Computed values

* Hf3SeS4Te (P1): rVV10 computed Eg 0.59 eV
* LaAlPAs (Cm): r2SCAN computed Eg 0.37 eV
* Sc8Zr2ZnHg (I4/mmm), +2% uniaxial strain along [110]: HSE12s computed Eg 0.00 eV
* 3R-TaS2 (R3m), +2% biaxial strain in the (0001) plane: optB88-vdW computed Eg 0.00 eV
* Sr4Au (P2/m): HSE06 computed Eg 0.00 eV
* Bi3InSe6 (R3m): r2SCAN+D3(BJ)+SOC (remark: doubtful: the gap is so narrow that the bands may be crossed or inverted) computed Eg 0.14 eV [experiment: Bi1.5In0.5Se3 (alloy, R-3m): band gap = 0.6 eV (film, optical)]
* Co2NbSi2 (Fmmm): HSE06 computed Eg 0.00 eV
* TiNiGe (P-6m2), on the lattice of TiIrGe: HSE06 computed Eg 0.00 eV
* Ti4PtLi (P4/mmm), -2.4% biaxial strain in the (110) plane: HSE06 computed Eg 0.00 eV
* CsTl2TaO4 (Cm): TPSSh computed Eg 4.01 eV
* LiNbRhTl (F-43m): WC computed Eg 0.74 eV
* AuAlS2 (Pccm): HSE06+D3(BJ) computed Eg 2.11 eV
* Au (Fm-3m), +3% uniaxial strain along [001], other dimensions held: WC computed Eg 0.00 eV [experiment: unstrained Au (Fm-3m): band gap = 0 eV (a metal, no gap)]
* Mo2Ni4Al3Ga3 (I4/mmm): PBEsol computed Eg 0.00 eV
* RbO (Immm), on the lattice of CsO: LDA computed Eg 1.43 eV
* PdAuAgSn2 (P3m1), on the lattice of PdAuCuSn2: BEEF-vdW computed Eg 0.00 eV
* LuCoH6 (R-3m), +2.25% biaxial strain in the (0001) plane: HSE06 computed Eg 2.34 eV
* NbIr3 (Pm-3m), +3% uniaxial strain along [111], other dimensions held: HSE06 computed Eg 0.00 eV
* ZnCd5S4Te2 (P1): r2SCAN+SOC computed Eg 0.92 eV
* VTi2SiC4 (P3m1), -1.5% uniaxial strain along [11-20]: MS-PBEl computed Eg 0.00 eV
* cubic perovskite BaZrO3: GW (G0W0@HSE06) computed Eg 5.18 eV [experiment: band gap = 5.0 eV (perovskite, powder, optical spectroscopy)]
* Cs2Na2HgSb2 (R-3m), on the lattice of Cs2Na2HgAs2: DD-PBE0 computed Eg 1.88 eV
* Cd3HgSSeTe2 (Amm2): HSE06 computed Eg 0.83 eV
* Y2AgF8 (C2/m), on the lattice of La2AgF8: HSE06 computed Eg 0.00 eV
* B3P2Bi (P3m1), on the lattice of B3P2Sb: HSE06 computed Eg 0.00 eV
* CdTl4Sb4S (R3m): HSE06 computed Eg 0.00 eV
* CdZn7Se2Te6 (Pmm2), +1.6% biaxial strain in the (010) plane, other dimensions held: LMBJ computed Eg 2.01 eV
* ZrTi2S2Se4 (P3m1): r2SCAN+D3(BJ) computed Eg 0.00 eV
* IrPdCuGa (F-43m), +2% biaxial strain in the (001) plane, other dimensions held: PBEsol computed Eg 0.00 eV
* cubic Cs2HfBr6, started as I4/m: r2SCAN computed Eg 3.68 eV
* WMoO6 (R3m), +2% uniaxial strain along [0001]: HSE06 computed Eg 3.51 eV
* InGa4Sb5 (Imm2): HSE06 computed Eg 0.55 eV